{"compound": "Ga6NP2As3", "space_group": "P3m1", "method": "MACE-MPA-0 (machine-learned potential)", "average volume per atom [A^3/atom]": 20.7}
{"compound": "Ta2O5", "space_group": "Pmmn", "expt.": "Ta2O5 (phase not stated): band gap = 4.0 eV", "method": "HSE06@PBE", "calculated bandgap [eV]": 4.09}
{"compound": "CdSnO2", "space_group": "Cm", "system": "(010) biaxial strain, ε_∥ = -1.5%, ε_⊥ = 0", "method": "rev-vdW-DF2", "strain energy [meV atom⁻¹]": 3.392, "direction-averaged in-plane stress σ_ip (positive for tension) [GPa]": -2.217}
{"compound": "Sn2CdMgO6", "space_group": "R3", "system": "under biaxial strain of +0.5% in the (0001) plane", "method": "PBEsol+D3", "electron effective mass [m0]": 0.21}
{"compound": "HfC", "space_group": "P63mc", "system": "(0001) biaxial strain, ε_∥ = -1.5%, ε_⊥ = 0", "method": "revPBE", "strain energy [meV atom⁻¹]": 8.979, "direction-averaged in-plane stress σ_ip (positive for tension) [GPa]": -6.038}
{"compound": "Al2Ga3InN6", "space_group": "P-4m2", "system": "under biaxial strain of -1.5% in the (110) plane", "method": "HSE06@PBE", "calculated bandgap [eV]": 2.54}
{"compound": "hexagonal close-packed Tl", "system": "under biaxial strain of +0.5% in the (0001) plane", "method": "r2SCAN", "remark": "doubtful: the k-mesh, or the interpolation on it, may be too coarse", "frequency of the lowest Γ-point optical mode (negative values denote imaginary frequencies) [cm^-1]": 31.18}
{"compound": "Ni2MnP", "space_group": "Fm-3m", "method": "PBEsol", "total magnetic moment per atom [μ_B/atom]": 0.95}
{"compound": "NbOCl3", "space_group": "P42/mnm", "system": "-2.4% biaxial strain in the (001) plane", "expt.": "unstrained NbOCl3 (P42/mnm): volume = 23.40 Å³/atom (diffraction)", "method": "PET-OMAD-S+D3(BJ) (machine-learned potential)", "average volume per atom [A^3/atom]": 20.5}
{"compound": "BeSe", "space_group": "P42/mnm", "expt.": "BeSe (zincblende, F-43m): smallest direct gap = 5.5 eV (direct gap at zone centre)", "method": "LDA (VWN)", "calculated minimum vertical band gap [eV]": 3.334}
{"compound": "ZnTi", "space_group": "R-3m", "method": "PBEsol", "heat of formation [eV per atom]": -0.05}
{"compound": "NbP", "space_group": "P-6m2", "system": "at the lattice parameters of MoP", "method": "PET-OMAD-S (machine-learned potential)", "frequency of the lowest Γ-point optical mode (negative values denote imaginary frequencies) [cm^-1]": 429.4}